TbBi2O4I (P4/mmm): calculated and measured properties

Volume. Calculations give 19.07 Å³/atom with DFT (PBE), 18.58 Å³/atom with r2SCAN meta-GGA and 18.3 Å³/atom with r2SCAN+rVV10. Experiment gives 18.33 Å³/atom (diffraction).